First-principles data

formula; space group; system; method; remark; result; observed
monoclinic magnesium sesquicarbide (Mg2C3); C2/m; +2.4% uniaxial strain along [001]; LDA; -; volume per atom 10.5 Å3/atom; -
orthorhombic PtSSe; Pmn21; -; r²SCAN+rVV10; -; volume per atom 20.6 Å3/atom; -
trigonal Ti6O; P-31m; +2% uniaxial strain along [11-20]; HSE; -; "density of states within about 0.2 eV of the Fermi energy 0.462 states/eV per atom; E_strained − E_unstrained 3.778 meV/atom; uniaxial normal stress (compression negative) 4.005 GPa"; -
cubic HfRhP; F-43m; -; SevenNet-l3i5+D3(BJ) (machine-learned potential); -; softest optical mode frequency at q = 0 (negative if unstable) 195.5 cm⁻¹; -
chalcostibite copper antimony disulfide; -; -2.4% biaxial strain in the (100) plane; r²SCAN; -; "lattice parameter along the a axis 6.155 angstrom; b-axis lattice constant 3.701 angstrom; c-axis length 14.21 angstrom; mass density 5.117 g cm⁻³; mean nearest-neighbor separation 2.315 angstrom; minimum first-shell distance around S 2.256 angstrom"; "CuSbS2 (Pnma): a = 6.018, b = 3.796, c = 14.495 Å (diffraction, on the paper's own axes); unstrained CuSbS2 (chalcostibite, Pnma): density 4.95 g/cm³ (natural mineral)"
rhombohedral MgLa2VO6; R-3; -; HSE; -; computed band gap 2.79 eV; -
Rb2YScSe4; P2/m; +2.4% uniaxial strain along [001]; r²SCAN; -; static relative permittivity 13.3; -
monoclinic InGaBi2S2; Cm; +1.12% shear strain between [001] and [010]; r²SCAN+D3(BJ); -; "mean nearest-neighbor separation 2.541 angstrom; minimum first-shell distance around Ga 2.365 angstrom; longest Ga bond length in the first coordination shell 2.694 angstrom"; -
monoclinic InGaSTe; Pm; -; AM05; doubtful: it includes the strain energy of another functional's geometry; heat of formation -0.33 eV atom⁻¹; -
Y2W2Se9; P-1; -; GGA-PBEsol; without LO-TO splitting; highest-frequency Γ mode without LO–TO splitting 303 cm⁻¹; -
Hf2PtS4Se2; P3m1; -; rVV10; -; "harmonic mean of the directional hole effective masses 1.581 m_e; shear modulus (VRH average) 25.61 GPa; isotropic Young's modulus in the Voigt–Reuss–Hill (VRH) scheme 63.69 GPa; second-order elastic constant C11 137.0 GPa; second-order elastic constant C12 32.32 GPa"; -
orthorhombic LaYMn2Co2P4; C222; -; r²SCAN; -; softest optical mode frequency at q = 0 (negative if unstable) 110.1 cm⁻¹; -